First-principles data

Compound  Symmetry  System  Functional  Remark  Result  expt.
Rb2CuAuCl6 (rubidium copper gold chloride)  I4/mmm  -  PET-OMat-S (machine-learned potential)  -  c11 23.52 GPa; c12 10.95 GPa; c13 4.00 GPa; c33 26.02 GPa; c44 -2.65 GPa  -
TiPt2S2Se4  P-3m1  neutral sulfur vacancy defect (VS), 36-atom cell, from the pure elements  r2SCAN+D3(BJ)  -  formation enthalpy 2.69 eV  -
ZrBi intermetallic  P213  (001) surface, 11.5 Å film  HSE06  -  density of states within about 0.4 eV of the Fermi energy 0.478 states/eV per atom  -
Pt5Se6Te4  P-1  selenium-site phosphorus (PSe) (site 2 of 3), 1 in 12  HSE06  -  density of states within about 0.4 eV of the Fermi energy 0.184 states/eV per atom  -
barium monosilicide (BaSi)  Pnma  neutral barium vacancy defect (VBa), 32-atom cell  r2SCAN-L  -  density of states within about 0.4 eV of the Fermi energy 0.425 states/eV per atom  -
Co5BSi2  I4/mcm  -  r2SCAN  -  density of states within about 0.4 eV of the Fermi energy 0.533 states/eV per atom; electron spin polarization in an energy window around E_F -50.02 %; highest spin magnetic moment among all atomic sites 1.459 μB  -
Y5GeTe4  I4/m  -  PBEsol  -  lowest Γ-point phonon frequency excluding acoustic modes (imaginary reported as negative) 53.65 cm⁻¹  -
barium metastannate (BaSnO3)  Imma  tin-site aluminum (AlSn), 1 in 6  PBEsol  -  energy of substitution -1.25 eV  -
Zr5RuFe4 intermetallic  P4/mmm  (101) surface, 6.2 Å film  PBEsol  -  density of states within about 0.2 eV of the Fermi energy 1.068 states/eV per atom; electron spin polarization in an energy window around E_F -20.86 %; highest spin magnetic moment among all atomic sites 2.520 μB  -
VFeGa intermetallic  I4mm  (110) surface, 14.1 Å film  MACE-MPA-0 (machine-learned potential)  -  surface energy per unit area 1.82 J/m^2  -
BaCaSn intermetallic  Pnma  (010) surface, 10.5 Å film  HSE06  -  computed direct band gap 0.726 eV  -
Ga4AlSb5  I-4  (100) surface, 9.7 Å film  PBEsol  -  surface energy per unit area 0.68 J/m^2  -
MgHg3ZnTe5  R3m  -  PBEsol  -  lowest Γ-point phonon frequency excluding acoustic modes (imaginary reported as negative) 16.91 cm⁻¹  -
Ca2Cr3O8 (calcium chromium oxide)  C2/m  (110) surface, 15.3 Å film  r2SCAN  -  EA 4.65 eV  -
TaIrCoAl intermetallic  P4mm  neutral aluminum vacancy defect (VAl), 32-atom cell  PBEsol  -  density of states within about 0.4 eV of the Fermi energy 0.723 states/eV per atom  -
Sb5Se5S2  C2/m  -  HSE06  -  density of states within about 0.4 eV of the Fermi energy 0.267 states/eV per atom  -
Rb3K2CuAs2 (rubidium potassium copper arsenide)  R-3m  -  WC  -  cell volume per atom 32.1 Å3/atom  -
M'-YTaO4  P2/c  Na substituting for Ta, 25% Na  HSE06  -  computed largest eigenvalue gap in the neighborhood of the Fermi level 2.897 eV; computed energy gap between occupied and unoccupied states 2.312 eV; net spin magnetisation per cell 4 μB; highest spin magnetic moment among all atomic sites 0.826 μB  undoped YTaO4 (P2/c): band gap 5.1 eV (powder, absorption edge and luminescence excitation)
AlBiO4  Cmmm  (100) surface, 6.5 Å film  HSE06  doubtful: it includes the strain energy of another functional's geometry  surface energy per unit area 1.62 J/m^2  -
Nb3B4 (niobium boride)  C2/m  niobium-site titanium (TiNb) (7-fold site), 1 in 15  PBEsol  -  density of states within about 0.4 eV of the Fermi energy 0.287 states/eV per atom  -
Hf2GaBi3 intermetallic  P-4m2  neutral bismuth vacancy defect (VBi) (5-fold site), 24-atom cell  r2SCAN  -  density of states within about 0.4 eV of the Fermi energy 0.451 states/eV per atom  -
BaMo2F8 (barium molybdenum fluoride)  Immm  (010) surface, 12.5 Å film  HSE06  not the ground state  magnetic moment per atom 0.55 μ_B/atom  -
zirconium(I) chloride (ZrCl)  P-3m1  two-dimensional structure, 3 layers  HSE03  -  WF 4.46 eV  -
Hg3Zn2Se5 (mercury zinc selenide)  Cm  neutral mercury-on-selenium antisite (HgSe) (site 4 of 5), 30-atom cell, from the pure elements  r2SCAN+D3(BJ)-ATM  -  formation enthalpy 1.65 eV  -
Nb2VMo intermetallic  Fm-3m  -  SevenNet-0 (machine-learned potential)  -  cell volume per atom 16.5 Å3/atom  -
Ba2Sn2S5O  I4/mmm  -  PBEsol  doubtful: the cell and its end members may not have kept one structure  excess enthalpy over a mechanical mixture of Pm-3m BaSnO3 and Pm-3m BaSnS3 32.41 meV per atom  -
Ge5C  P-3m1  -  HSE06  -  computed largest eigenvalue gap in the neighborhood of the Fermi level 0.232 eV; computed energy gap between occupied and unoccupied states 0.232 eV  -
BaMgAsF(100) slab  P4/nmm  8.7 Å film  HSE06  -  computed band gap 1.88 eV  -
HfCo6Zn5 intermetallic  Cmmm  -  MACE-MPA-0 (machine-learned potential)  -  cell volume per atom 12.6 Å3/atom  -
RbNa2AuO2 (rubidium sodium gold oxide)  Pnnm  (100) surface, 11.2 Å film  HISS+SOC  -  EA 1.66 eV  -
Mg4Ag3Sn intermetallic  R-3m  (11-20) surface, 9.5 Å film  r2SCAN  -  WF 4.02 eV  -
Mg2RuGa intermetallic  P63/mmc  (10-10) surface, 7.5 Å film  r2SCAN+SOC  -  WF 3.44 eV  -